{"formula": "F3Mn", "sg": "P6/m", "xc": "r2SCAN+U+rVV10", "formation energy from the elements [eV/atom]": -2.7, "experiment": "F3Mn (C2/c): formation enthalpy = -256 kcal/mol (298 K, mass spectrometry and calorimetry)"}
{"formula": "CrO3V", "sg": "R-3", "case": "transition: Néel", "xc": "r2SCAN+U fit to orders", "molecular-field Néel point (fit to ordered spin states) [K]": 216, "Curie–Weiss temperature ΘCW from exchange parameters fitted to magnetic orderings [K]": -48, "spin-wave bandwidth from exchange constants fitted to magnetic orderings [meV]": 58, "spin-wave velocity vsw from exchange constants fitted to different magnetic orders [km s⁻¹]": 7.1}
{"formula": "MoNb5Sb2", "sg": "P-4m2", "case": "reaction: uptake_H2", "xc": "the RPA on a reaction (on r2SCAN's orbitals)", "exothermicity of H2 uptake (RPA) [eV per molecule]": 0.24}
{"formula": "NPTi2", "sg": "Pnma", "xc": "r2SCAN+rVV10", "crystal density [g/cm3]": 4.60, "formation energy ΔEcp relative to the most competing phases [meV per atom]": 123, "cohesive energy [eV/atom]": 6.10, "density of states at the Fermi level [per eV per atom]": 0.46}
{"formula": "GaNi2V", "sg": "Fm-3m", "case": "double counting: fixed, bands: r2scan, kelvin: 600", "xc": "r2SCAN+DMFT at 600 K with a fixed double counting, paramagnetic", "DMFT gap in the paramagnetic phase [eV]": 0.0, "m*/m_DFT from DMFT": 1.35, "Sommerfeld constant per formula unit calculated within DMFT [mJ/(mol K²)]": 7.9, "maximum persistent local magnetic moment along one axis in the paramagnetic state (DMFT) [μB]": 0.27, "highest DMFT-calculated instantaneous local moment along the quantization axis [μB]": 1.83}
{"formula": "FeTa2Te6", "sg": "C2/m", "xc": "r2SCAN+rVV10", "largest local moment [μB]": 2.71, "Js [T]": 0.00, "spin polarization ratio at the Fermi energy (absolute value) [%]": 0.00, "energy change from FM to the most stable non-FM ordering [meV per magnetic atom]": -43}
{"formula": "Al2O6SrZr", "sg": "C2/c", "xc": "r²SCAN", "formation energy from the elements [eV/atom]": -3.5}
{"formula": "Bi2Ge2Mg", "sg": "P1", "xc": "r2SCAN+rVV10", "crystal density [g/cm3]": 7.00, "formation energy ΔEcp relative to the most competing phases [meV per atom]": 64, "cohesive energy [eV/atom]": 3.05, "density of states at the Fermi level [per eV per atom]": 0.11}
{"formula": "wurtzite CdTe", "xc": "HSE06+D3", "V/N [Å³/atom]": 34, "experiment": "CdTe (F-43m): volume = 34.01 Å³/atom (diffraction)"}
{"formula": "AgAlAu6Zn2", "sg": "P21", "xc": "r2SCAN+rVV10", "formation energy from the elements [eV/atom]": -0.2}
{"formula": "HMnN3V5", "sg": "Cm", "xc": "r²SCAN", "crystal density [g/cm3]": 6.18, "cohesive energy [eV/atom]": 5.19, "density of states at the Fermi level [per eV per atom]": 0.561}
{"formula": "InSSi", "sg": "R3m", "xc": "r2SCAN+rVV10", "V/N [Å³/atom]": 25}
{"formula": "CoLa2S5Ti", "sg": "Pnma", "xc": "r2SCAN+rVV10", "crystal density [g/cm3]": 5.00, "formation energy ΔEcp relative to the most competing phases [meV per atom]": 80, "cohesive energy [eV/atom]": 5.61}
{"formula": "AlInO5Sn", "sg": "P21/c", "xc": "r2SCAN+rVV10", "calculated energy gap [eV]": 2.7}
{"formula": "CoFeN4Sr4", "sg": "C2/m", "xc": "r²SCAN", "V/N [Å³/atom]": 20}
{"formula": "O6TeTl2", "sg": "P2/c", "xc": "r2SCAN+rVV10", "crystal density [g/cm3]": 9.15, "formation energy ΔEcp relative to the most competing phases [meV per atom]": 43, "cohesive energy [eV/atom]": 3.67}
{"formula": "Fe5V3Zn2", "sg": "R3m", "xc": "r²SCAN", "V/N [Å³/atom]": 13}
{"formula": "Al5Be4In4LiN20Si6", "sg": "Pc", "case": "gap: HSE06, wavelength: 589, thickness: 500", "xc": "r2SCAN with independent particles and HSE06's gap, at long wavelengths", "zero-frequency IPA refractive index n(0)": 2.10, "static birefringence Δn (IPA)": 0.039}
{"formula": "Mn2SeTe2", "sg": "P-3m1", "xc": "r2SCAN+rVV10", "largest local moment [μB]": 4.35, "spin polarization ratio at the Fermi energy (absolute value) [%]": 64, "energy change from FM to the most stable non-FM ordering [meV per magnetic atom]": -78}
{"formula": "CuO3Si", "sg": "P21/m", "xc": "r2SCAN+U", "formation energy from the elements [eV/atom]": -2.1}
{"formula": "C2VW", "sg": "P63/mmc", "case": "spin polarization neglected", "xc": "r²SCAN", "calculated energy gap [eV]": 0.0}
{"formula": "BiO4V", "sg": "Ama2", "xc": "r2SCANh", "calculated smallest valence-to-conduction band separation at the same k-point [eV]": 4.00, "crystal density [g/cm3]": 5.03, "formation energy ΔEcp relative to the most competing phases [meV per atom]": 145, "experiment": "BiO4V (pucherite, Pbcn): density = 6.57 g/cm³"}
{"formula": "(1 1 -1) ordered Ge0.625Si0.375O2 surface", "sg": "C2", "xc": "r²SCAN", "specific surface energy [J/m²]": 1.1}
{"formula": "CuFeO6Ru2", "sg": "C2/m", "xc": "r2SCAN+U", "remark": "the magnetic order is undecided", "Js [T]": 0.17, "spin polarization ratio at the Fermi energy (absolute value) [%]": 5, "energy change from FM to the most stable non-FM ordering [meV per magnetic atom]": -1}